Calculated properties

Formula & Space group & Theory & Mean atomic volume [A^3/atom] & expt. \\
\hline
BrF$_{5}$Sn$_{3}$ & P2$_{1}$/c & r²SCAN & 19.6 & volume 19.13 Å³/atom (diffraction) \\